First-principles data

DFT-PBEsol run on tetragonal Au4Pd2Sr (I4/mmm) finished: volume = 19 Å³/atom
OFR2 run on FrSrF3 (Pm-3m) finished: volume = 22 Å³/atom
DFT-PBEsol run on CuAgGa2Br8 (C2) finished: volume = 31 Å³/atom
r²SCAN+rVV10 run on 2H-tungsten telluride (P63/mmc), uniaxial strain ∥ [0001]: -1.6% finished: volume = 25 Å³/atom
DFT-r2SCAN run on BaAg2GeSSe3 (P1), -2% uniaxial strain along [100] finished: volume = 26 Å³/atom
DFT-r2SCAN run on orthorhombic Au2LaSi2 (Fmmm) finished: volume = 20 Å³/atom; vs experiment: Au2LaSi2 (I4/mmm): volume 19.15 Å³/atom (diffraction)
SevenNet-0 (machine-learned potential) run on RbYIn2I6 (R3) finished: volume = 51 Å³/atom
SevenNet-0 (machine-learned potential) run on orthorhombic GeHfMo (Pnma) finished: volume = 17 Å³/atom
optB88-vdW run on tetragonal Rh2Ta3Ti (P4mm) finished: volume = 17 Å³/atom
DFT-PBEsol run on tetragonal BrCl4Cs2IS (I4mm) finished: volume = 31 Å³/atom
SevenNet-l3i5+D3(BJ) (machine-learned potential) run on hexagonal AcHNaSb (P-6m2), uniaxial strain ∥ [0001]: +1% finished: volume = 23 Å³/atom
PET-OMat-S (machine-learned potential) run on monoclinic BiCd3I3 (Pm) finished: volume = 46 Å³/atom
DFT-PBEsol run on rhombohedral InRh (R-3m) finished: volume = 16 Å³/atom; vs experiment: InRh (Pm-3m): volume 16.32 Å³/atom (diffraction)
r²SCAN+D3(BJ)-ATM run on 2H-CuO2Y, uniaxial strain ∥ [0001]: +0.8% finished: volume = 15 Å³/atom
DFT-HSE06 run on rhombohedral CuHfMn3Zn (R3m) finished: volume = 13 Å³/atom
r²SCAN+D4 run on rhombohedral Cs3K2LiSb2 (R-3m) finished: volume = 41 Å³/atom
DFT-HSE06 run on tetragonal GdNSn (P4/nmm), at 0.5 GPa finished: volume = 23 Å³/atom
DFT-PBEsol run on tetragonal Mg2N2Zn (I4/mmm) finished: volume = 12 Å³/atom
DFT (LDA) run on tetragonal AuPd2Zn3 (P4/mmm) finished: volume = 14 Å³/atom
DFT-r2SCAN run on trigonal As5Ga6P (P3m1) finished: volume = 22 Å³/atom
GAM run on MgZn3Se3Te (Amm2), -3% biaxial strain in the (001) plane finished: volume = 26 Å³/atom
MACE-MPA-0 (machine-learned potential) run on TaNbNi (Cmmm) finished: volume = 16 Å³/atom
DFT-PBEsol run on monoclinic CdHgSe3Zn (Cc) finished: volume = 26 Å³/atom
MS1 run on tetragonal Br4ClCs2ITi (I4mm) finished: volume = 39 Å³/atom
HSEsol run on trigonal CSi11 (P3m1) finished: volume = 18 Å³/atom
DFT-r2SCAN run on TiSiC2 (P-4m2), -1% uniaxial strain along [001] finished: volume = 12 Å³/atom
r²SCAN+SOC run on tetragonal LiZn3Zr4 (P4/mmm) finished: volume = 18 Å³/atom
DFT-HSE06 run on hexagonal Ag2Au3Ba (P6/mmm) finished: volume = 22 Å³/atom
DFT-PBEsol run on monoclinic Ba2CCl2N2 (C2/m) finished: volume = 24 Å³/atom
DFT (LDA) run on Mg2La2Ag2Si3Ge (C2) finished: volume = 20 Å³/atom
HISS run on A15 PtV3 finished: volume = 13 Å³/atom; vs experiment: volume 13.89 Å³/atom (diffraction)
PET-OMat-S (machine-learned potential) run on cubic MnNi3S4 (P-43m), (110) biaxial strain, ε = -1.5% finished: volume = 17 Å³/atom